DFT results

monoclinic AuAgW10 (#12), same cell size and shape as Ta10AgAu
functional: r²SCAN
frequency of the lowest Γ-point optical mode (negative values denote imaginary frequencies): 40.17 1/cm

cubic Fe5Hf (#216), +1.2% strain applied along the [110] axis
functional: PBEsol
remark: without LO-TO splitting
highest-frequency Γ mode without LO–TO splitting: 419 1/cm

tetragonal WMgO4 (#88)
functional: PET-OMat-S (machine-learned potential)
cell volume per atom: 11 A^3/atom
observed: WMgO4 (P2/c): volume = 11.00 Å³/atom (diffraction)

trigonal In2Sc3YN6 (#156), (10-10) plane strained biaxially by +1.5%
functional: HSE06
cell parameter along the c axis: 16.11 angstrom
density: 5.956 g/cm^3
mean distance to the closest neighbouring atom: 2.283 angstrom
d_min(Y–first shell): 2.355 angstrom
maximum first-shell bond length around yttrium: 2.392 angstrom
strain along the (10-10) plane normal: -0.798 %

sinoite (Si2N2O)
functional: OFR2
cell volume per atom: 12 A^3/atom
observed: volume = 11.81 Å³/atom (diffraction)

CdF2 (P3m1)
functional: rVV10
frequency of the lowest Γ-point optical mode (negative values denote imaginary frequencies): 41.62 1/cm

orthorhombic ordered Si0.5Ge0.25Sn0.25 (#25)
functional: r²SCAN
formation energy per atom: 0.1 eV/atom

orthorhombic SnCs2Se3 (#63)
functional: SCAN
remark: doubtful: it includes the strain energy of another functional's geometry
formation energy per atom: -1.0 eV/atom

tetragonal CuRh5 (#123), at a pressure of 16 GPa
functional: r²SCAN
relative volume change: -5.330 %

tetragonal PbHf4GeAs6 (#121)
functional: rMS-RPBEl
cell volume per atom: 20 A^3/atom

AgPtSb (F-43m)
functional: rSCAN
formation energy per atom: -0.2 eV/atom

argyrodite Li6PO5Br
functional: PBEsol
frequency of the lowest Γ-point optical mode (negative values denote imaginary frequencies): 88.65 1/cm

orthorhombic BiNa2Cs (#59), -0.5% strain applied along the [010] axis
functional: PBEsol
electronic DOS in a window of about ±0.2 eV centered on the Fermi energy: 0.143 states/eV per atom
strain-induced change in total energy: 0.025 meV/atom
uniaxial tensile stress (negative in compression): -0.039 GPa

tetragonal AlMoNbTi (#99), +1.8% [001]/[110] shear strain
functional: r2SCAN+SOC
computed band gap E_g: 0.0 eV

Sr2AlO4 (I4/mmm)
functional: HSE12s
computed band gap E_g: 0.0 eV

rhombohedral GaIn4P3As2 (#160), -1.5% strain applied along the [11-20] axis
functional: MACE-MPA-0 (machine-learned potential)
frequency of the lowest Γ-point optical mode (negative values denote imaginary frequencies): 33.11 1/cm

tetragonal Na2BeSiSe4 (#82)
functional: PBEsol
electron effective mass: 0.23 m0

orthorhombic Mg4SSe2Te (#25)
functional: MACE-MPA-0+D3(BJ) (machine-learned potential)
formation energy per atom: -1.2 eV/atom

rhombohedral Zn3PbTe4 (#160)
functional: r²SCAN
formation energy per atom: -0.5 eV/atom

tetragonal Tl4GeSb2Te (#121)
functional: r²SCAN
electronic DOS in a window of about ±0.2 eV centered on the Fermi energy: 0.058 states/eV per atom

AuCuGa2Te4 (I-42m)
functional: PBEsol
B_0: 55 GPa

tetragonal Al3N2P (#119)
functional: PBEsol
remark: without LO-TO splitting
highest-frequency Γ mode without LO–TO splitting: 645 1/cm

monoclinic NbTaZn4N6 (#5)
functional: r²SCAN
computed band gap E_g: 1.9 eV

cubic SnPtMn2 (#216)
functional: optPBE-vdW
remark: not the ground state
frequency of the lowest Γ-point optical mode (negative values denote imaginary frequencies): 118.5 1/cm

Be3ZnS2Se2 (R3m), -1.5% biaxial strain in the (0001) plane
functional: HSE06
computed min. direct gap: 3.666 eV

orthorhombic Cs3FrI4 (#65)
functional: PET-MAD-S 1.6 (machine-learned potential)
cell volume per atom: 61 A^3/atom

cubic ordered Hf0.25Zr0.75C (#221)
functional: PBEsol
cell volume per atom: 13 A^3/atom

tetragonal Li3PO4 (#121)
functional: HSE06
cell volume per atom: 10 A^3/atom
observed: Li3PO4 (Pnma): volume = 9.89 Å³/atom (diffraction)

trigonal GaInPSb (#156), +6.75% [0001]/[1-100] shear strain
functional: MACE-MPA-0 (machine-learned potential)
strain-induced change in total energy: 8.481 meV/atom
stress in shear: 1.404 GPa

monoclinic ordered Hg0.5Zn0.5Se (#8)
functional: r²SCAN
a-axis lattice constant: 13.84 angstrom
cell length b: 4.158 angstrom
cell parameter along the c axis: 7.290 angstrom
density: 6.804 g/cm^3
mean distance to the closest neighbouring atom: 2.508 angstrom
angle β between the conventional lattice vectors a and c: 99.51 °

tetragonal Al3Ir2 (#139)
functional: HSE06
computed band gap E_g: 0.0 eV

Ir2AlGa (Fm-3m)
functional: LDA
cell volume per atom: 13 A^3/atom